According to DFT-PBEsol, BiBa3N (space group #194) (temperature: 300) has a PBEsol phonon thermal conductivity in the c direction at 300 K from the Boltzmann transport equation of 2.34 W/m-K.

At the DFT-PBEsol level, ZrCa6O8 (space group #225) (temperature: 300) shows a PBEsol phonon thermal conductivity in the c direction at 300 K from the Boltzmann transport equation of 6.69 W/m-K.

According to DFT-PBEsol, CuAlTeSe (space group Cc) (temperature: 300) has a PBEsol phonon thermal conductivity in the c direction at 300 K from the Boltzmann transport equation of 7.45 W/m-K.

At the DFT-PBEsol level, stannite Cu2CdSiTe4 (space group I-42m) (temperature: 300) shows a PBEsol phonon thermal conductivity in the c direction at 300 K from the Boltzmann transport equation of 4.53 W/m-K.

At the DFT-PBEsol level, triclinic CaGe2O5 (temperature: 300, grain: 20) shows a PBEsol phonon thermal conductivity in the c direction at 300 K from the Boltzmann transport equation of 6.20 W/m-K.

At the DFT-PBEsol level, ScLa3S6 (space group #148) (temperature: 300) shows a PBEsol phonon thermal conductivity in the c direction at 300 K from the Boltzmann transport equation of 1.82 W/m-K.

At the DFT-PBEsol level, CdMg2Se3 (space group #9) (temperature: 300) shows a PBEsol phonon thermal conductivity in the c direction at 300 K from the Boltzmann transport equation of 4.89 W/m-K.

At the DFT-PBEsol level, ordered chalcopyrite SnZnP2 (temperature: 300) shows a PBEsol phonon thermal conductivity in the c direction at 300 K from the Boltzmann transport equation of 40.38 W/m-K. Measurements on SnZnP2 (I-42d) find a thermal conductivity of 4.2 W/(m K) (polycrystal, 300 K, flash thermal diffusivity).

At the DFT-PBEsol level, InScO3 (space group #185) (temperature: 300) shows a PBEsol phonon thermal conductivity in the c direction at 300 K from the Boltzmann transport equation of 3.08 W/m-K.

At the DFT-PBEsol level, MgAl2GeN4 (space group I-42m) (temperature: 300) shows a PBEsol phonon thermal conductivity in the c direction at 300 K from the Boltzmann transport equation of 81.35 W/m-K.

According to DFT-PBEsol, Sr3Se2S (space group #9) (temperature: 300, grain: 20) has a PBEsol phonon thermal conductivity in the c direction at 300 K from the Boltzmann transport equation of 2.48 W/m-K.

At the DFT-PBEsol level, Ta2O5 (space group Pmmn) (temperature: 300, grain: 20) shows a PBEsol phonon thermal conductivity in the c direction at 300 K from the Boltzmann transport equation of 16.29 W/m-K. As measured, Ta2O5 (phase not stated) has a thermal conductivity of 0.2 W/(m K) (thin film coating, photothermal displacement).

At the DFT-PBEsol level, ZnSb2O6 (space group #136) (temperature: 300, grain: 50) shows a PBEsol phonon thermal conductivity in the c direction at 300 K from the Boltzmann transport equation of 16.42 W/m-K.

According to DFT-PBEsol, rock-salt GaN (space group #225) (temperature: 300, grain: 50) has a PBEsol phonon thermal conductivity in the c direction at 300 K from the Boltzmann transport equation of 8.86 W/m-K. Experimentally, GaN (P63mc) has a thermal conductivity of 200 W/(m K) (along c).

According to DFT-PBEsol, GaKSb4 (space group #62) (temperature: 300) has a PBEsol phonon thermal conductivity in the c direction at 300 K from the Boltzmann transport equation of 0.45 W/m-K.

At the DFT-PBEsol level, defect chalcopyrite In2HgTe4 (space group #82) (temperature: 300) shows a PBEsol phonon thermal conductivity in the c direction at 300 K from the Boltzmann transport equation of 1.34 W/m-K.

According to DFT-PBEsol, ZnMgS2 (space group #33) (temperature: 300) has a PBEsol phonon thermal conductivity in the c direction at 300 K from the Boltzmann transport equation of 12.09 W/m-K.

According to DFT-PBEsol, AlHgSbTe (space group #160) (temperature: 300) has a PBEsol phonon thermal conductivity in the c direction at 300 K from the Boltzmann transport equation of 1.63 W/m-K.

At the DFT-PBEsol level, CuPt-ordered Ga2AsP (temperature: 300) shows a PBEsol phonon thermal conductivity in the c direction at 300 K from the Boltzmann transport equation of 33.80 W/m-K. In experiments on GaP0.5As0.5 (alloy, F-43m), the thermal conductivity is 14 W/(m K) (polycrystal, 273 K, Te-, Se- or Si-doped, n = 2-4e18 cm-3).

At the DFT-PBEsol level, ZnLa2BaO5 (space group #140) (temperature: 300) shows a PBEsol phonon thermal conductivity in the c direction at 300 K from the Boltzmann transport equation of 2.43 W/m-K.

At the DFT-PBEsol level, ZnMg3Se4 (space group #215) (temperature: 300) shows a PBEsol phonon thermal conductivity in the c direction at 300 K from the Boltzmann transport equation of 12.44 W/m-K.

At the DFT-PBEsol level, chalcopyrite GaAgS2 (space group #122) (temperature: 300) shows a PBEsol phonon thermal conductivity in the c direction at 300 K from the Boltzmann transport equation of 1.26 W/m-K. In experiments on it, the thermal conductivity is 1.4 W/(m K) (along c, 300 K).

At the DFT-PBEsol level, Ca2TeS (space group R3m) (temperature: 300, grain: 20) shows a PBEsol phonon thermal conductivity in the c direction at 300 K from the Boltzmann transport equation of 0.80 W/m-K.

At the DFT-PBEsol level, clinopyroxene ScNaGe2O6 (temperature: 300) shows a PBEsol phonon thermal conductivity in the c direction at 300 K from the Boltzmann transport equation of 3.13 W/m-K.